Computed values

At the r2SCAN level, SrPbCu4O6 (space group C2/m) (-3% uniaxial strain along [100]) shows a strain energy of 8.474 meV atom⁻¹ and a stress along the uniaxial loading direction (positive for tension) of -6.777 GPa.

At the vdW-DF2 level, VTaHf5C3 (space group P3m1) (at 1.5 GPa) shows a V/N of 17 Å³ per atom.

At the PET-OMAD-S+D3(BJ) (machine-learned potential) level, C10H9NO2 (space group P21) (at 2 GPa) shows a lowest q = 0 optical phonon frequency ν_opt (minus sign if imaginary) of 50.58 1/cm.

At the GFN1-xTB (tight binding) level, Pb2Te3 (space group C2/c) (remark: doubtful: it relaxed to a cell whose proportions differ from the given one's by over 8%) shows a Hill-averaged shear modulus GH of 31.76 GPa, a Hill Young's modulus EH of 85.64 GPa, a Poisson's ratio (Hill) of 0.348, a polycrystalline longitudinal sound velocity of 3.892 km s⁻¹, a polycrystalline shear wave velocity of 1.879 km s⁻¹ and a Debye temperature from elastic wave velocities of 203.7 K.

According to PBEsol+D3(BJ), AsOF (space group Pnma) has a calculated minimum direct band gap of 3.853 eV.

According to PET-OMAD-S (machine-learned potential), Al2Ga4As3Sb3 (space group P3m1) has an elastic stiffness coefficient c44 of 27.69 GPa, a Poisson's ratio (Hill) of 0.267, a Vickers hardness (empirical model) of 4.556 GPa, a polycrystalline longitudinal sound velocity of 4.370 km s⁻¹, a polycrystalline shear wave velocity of 2.464 km s⁻¹ and a Debye temperature from elastic wave velocities of 276.6 K.

At the PBEsol level, Sc3Te4 (space group I-43d) (on the lattice of Np3Te4) shows a DOS within ~0.4 eV of EF of 0.972 states/eV per atom.

At the LDA level, W3Pt (space group Pm-3n) (+2% biaxial strain in the (001) plane) shows a DOS within ~0.2 eV of EF of 0.946 states/eV per atom.

According to PBEsol, Mo2V7 (space group C2/m) (+0.75% biaxial strain in the (100) plane) has a DOS within ~0.2 eV of EF of 1.337 states/eV per atom, a strain energy of 1.463 meV atom⁻¹ and an average in-plane normal stress (+ tensile, − compressive) of 2.493 GPa.

At the MACE-MPA-0 (machine-learned potential) level, Mn3Nb2V (space group I4/mmm) shows a bulk modulus K of 238 GPa.

According to PBEsol, Zn3Pt2Ce (space group P6/mmm) (-2% biaxial strain in the (0001) plane) (remark: doubtful) has a DOS within ~0.2 eV of EF of 1.278 states/eV per atom and a largest atomic spin magnetic moment of 0.253 Bohr magnetons.

At the PBEsol level, In3VO7 (space group R3m) (+1% biaxial strain in the (0001) plane) shows a calculated bandgap energy of 2.6 eV.

According to MACE-MPA-0 (machine-learned potential), U4Te3O4 (space group I4/mmm) (+4.5% uniaxial strain along [001], other dimensions held) has a strain energy of 5.959 meV atom⁻¹ and a stress along the uniaxial loading direction (positive for tension) of -0.891 GPa.

According to r2SCAN, BaIn3 (space group Pm-3m) has a bulk modulus K of 34 GPa.

According to r2SCAN, CsPbBr3 (space group Cmcm) (-2% uniaxial strain along [100]) has a calculated bandgap energy of 3.3 eV.

At the EAM (force field) level, Ag3Pt5 (space group Amm2) shows a lowest q = 0 optical phonon frequency ν_opt (minus sign if imaginary) of 68.38 1/cm.

At the PET-OMat-S (machine-learned potential) level, B11 TiAu (space group P4/nmm) (-1% biaxial strain in the (001) plane) shows a V/N of 17 Å³ per atom. In experiments on unstrained TiAu (Pm-3m), the volume is 17.23 Å³/atom (diffraction).

At the rVV10 level, WTiS3Se (space group R3m) shows a formation energy from the elements of -1.0 eV per atom.

According to PET-MAD-S 1.6 (machine-learned potential), ordered AgAlS1.5Te0.5 (space group C2) has a lowest q = 0 optical phonon frequency ν_opt (minus sign if imaginary) of 27.68 1/cm.

According to HSE06, PbAu7 (space group Fm-3m) has a lowest q = 0 optical phonon frequency ν_opt (minus sign if imaginary) of 39.53 1/cm.

According to TM, In5CoY (space group P4/mmm) (+2.4% uniaxial strain along [001]) has a DOS within ~0.2 eV of EF of 0.382 states/eV per atom.

At the evGW0@r2SCAN level, B-Ta2O5 (space group C2/c) shows a calculated minimum direct band gap of 5.183 eV. When Ta2O5 (Amm2) is measured, the band gap is 4.0 eV (powder, diffuse reflectance).

At the PBEsol level, ZrTiSi4 (space group P-1) shows a DOS within ~0.4 eV of EF of 0.280 states/eV per atom.

At the PBEsol level, ordered Sn0.4Ge0.6 (space group R3m) shows a V/N of 27 Å³ per atom.

According to SOGGA11, C8H6Te2 (space group P21/c) (remark: doubtful: it includes the strain energy of another functional's geometry) has a formation energy from the elements of 0.3 eV per atom.

According to PBEsol+DMFT, TaNbSi3C5 (space group P3m1) has a maximum long-time d-shell magnetic moment in the paramagnetic phase of 0.092 Bohr magnetons, a largest unscreened (instantaneous) d-shell local moment of 1.627 Bohr magnetons and a ratio of the quasiparticle effective mass to the band mass of 1.024.

At the evGW@r2SCAN level, LiNaBi2Se4 (space group P2/m) shows a calculated minimum direct band gap of 1.924 eV.

According to WC, Sn3Pd2 (space group P-3m1) has a DOS within ~0.2 eV of EF of 0.463 states/eV per atom.

At the optB88-vdW level, C18H14O2Se2 (space group P-1) (at 1 GPa) shows a calculated minimum direct band gap of 0.944 eV.

At the MACE-MPA-0 (machine-learned potential) level, Al6Mn2LuLa (space group Fm-3m) shows a bulk modulus K of 88 GPa.

At the LDA level, Sn2Mg2SSe3 (space group P3m1) shows a calculated minimum direct band gap of 1.273 eV.

At the SevenNet-l3i5 (machine-learned potential) level, Sr3Ta2TiO9 (space group P-3m1) (-0.8% uniaxial strain along [11-20]) shows a V/N of 13 Å³ per atom.